Simulation summary

With HSE06+D3(BJ), we obtain for BSe (space group P-3m1) a calculated energy band gap of 2.7 eV.
When InAs (wurtzite, P63mc) is measured, the band gap is 0.44 eV (nanostructure, 300 K, polarized photocurrent spectroscopy). With sX-LDA, we obtain for wurtzite InAs (space group P63mc) (-4.5% biaxial strain in the (0001) plane, other dimensions held) a calculated energy band gap of 0.4 eV.